[r2SCAN] Ni2MnSn (P4/mmm): formation enthalpy = -0.2 eV/atom; vs measured: Ni2MnSn (Fm-3m): formation enthalpy = -119 kJ/mol (give or take 0.03, by high-temperature direct reaction calorimetry)
[r2SCAN] RuNbGe (Pnma, orthorhombic): formation enthalpy = -0.5 eV/atom
[HSE06] ZnCu2B2S5 (P2_1, monoclinic): calculated direct band gap = 2.07 eV
[r2SCAN] CuBaSi2O6 (Cmcm, orthorhombic), element: O: calculated band gap after filling with oxygen = 0.77 eV